Calculated properties

- Cd3ZnTe4 (Cm, monoclinic), -1.5% biaxial strain in the (001) plane: PET-OMAD-S (machine-learned potential) strain energy 2.689 meV atom⁻¹, mean in-plane normal stress in the tension-positive convention -0.884 GPa
- Cu2GaBiSe4 (I-4): PBEsol (remark: doubtful) conduction-band effective mass 0.32 m_0
- ScVMo2 (P2/m): PBEsol formation energy per atom 0.1 eV atom⁻¹
- low quartz (SiO2): PBEsol frequency of the lowest Γ-point optical mode (negative values denote imaginary frequencies) 121.2 1/cm, mean high-frequency relative permittivity 2.481, directionally averaged long-wavelength refractive index 1.575, birefringence n_∥ − n_⊥ relative to the optic axis 0.010 [experiment: electronic permittivity 2.4 (α-quartz), refractive index 1.55 (quartz, average index), size of the birefringence 0.009 (quartz, amethyst quartz)]
- Na2NiO2 (Immm, orthorhombic), +2% uniaxial strain along [100]: PET-MAD-S 1.6 (machine-learned potential) V/N 12 Å3/atom [experiment: unstrained Na2NiO2 (Cmc21): volume 11.84 Å³/atom (diffraction)]
- cubic EuTiO3: PW91 (remark: doubtful) DOS within ~0.2 eV of E_F 0.654 states/eV per atom, spin polarization P close to the Fermi level 71.60 %
- Na2MnGeO5 (P4/nmm, tetragonal): PBE+U formation energy per atom -2.0 eV atom⁻¹
- LiAgIn2 (F-43m, cubic): LDA DOS within ~0.2 eV of E_F 0.273 states/eV per atom, average Fermi velocity 11.01 10⁵ m/s